compound, space group, theory, result, experiment
InBr (indium monobromide), #63, GGA-PBEsol, calculated smallest direct gap 0.947 eV, "smallest direct gap = 2.33 eV (2 K, polarised reflection)"
vacancy-ordered double perovskite Rb2PdBr6, Fm-3m, MACE-MPA-0+D3(BJ) (machine-learned potential), volume 31.0 Å³/atom, volume = 27.94 Å³/atom (diffraction)
CdMg₃Te₄, #8, GGA-PBEsol, energy of formation -0.71 eV/atom, -
bct indium metal, -, r²SCAN, "resistivity times mean free path, ρλ (in the basal plane) 6.623 10⁻¹⁶ Ω m²; resistivity times mean free path, ρλ (along c) 7.680 10⁻¹⁶ Ω m²", -